Computed values

Al6VCrMn8 (No. 139); DFT (r2SCAN) (remark: doubtful); density of states within about 0.4 eV of the Fermi level 0.533 states/eV per atom; spin polarisation near the Fermi level -29.43 %; shear modulus (Hill average) 64.89 GPa; Young's modulus (Hill average) 156.1 GPa; elastic constant C11 213.3 GPa; elastic constant C12 -15.66 GPa
CsRb3Pb2Sb4 (No. 38); DFT (LDA) (remark: doubtful); density of states within about 0.2 eV of the Fermi level 0.823 states/eV per atom
HgZn3STe3 (No. 160); Stillinger-Weber (force field); lowest optical phonon at the zone centre (negative if imaginary) 35.21 cm⁻¹
InAl2As3 (No. 44), +1% uniaxial strain parallel to [001]; DFT (PBEsol); electron effective mass 0.07 electron masses
HgZn4S3Se2 (No. 44); r2SCAN+SOC (remark: doubtful: it includes the strain energy of another functional's geometry); formation energy -0.78 eV per atom
AsSI (No. 2); MACE-MPA-0+D3(BJ) (machine-learned potential) (remark: doubtful); formation energy -0.41 eV per atom
WNi4 (No. 87); PET-OMat-S (machine-learned potential); formation energy -0.11 eV per atom
Sc2OsPd (No. 123), constrained to the Sc2OsNi lattice; hybrid DFT (HSE06); bulk modulus 183 GPa
Cu2RhAl3 (No. 123); LDA (VWN); density of states within about 0.2 eV of the Fermi level 0.357 states/eV per atom
cubic K2TeBr6 (No. 225); DFT (r2SCAN); volume 34.7 Å³ per atom; vs measured: volume 34.47 Å³/atom (diffraction)
ordered Ta0.5Nb0.5N (No. 44), (001) biaxial strain, ε = +1.6%; DFT (r2SCAN); lattice constant a 2.994 Å; lattice constant b 5.858 Å; lattice constant c 5.060 Å; density 11.30 g/cm³; mean distance to the nearest neighbour 2.234 Å; shortest distance from N to its first shell of neighbours 2.233 Å
InAlPSb (No. 11); hybrid DFT (HSE06); density of states within about 0.2 eV of the Fermi level 0.219 states/eV per atom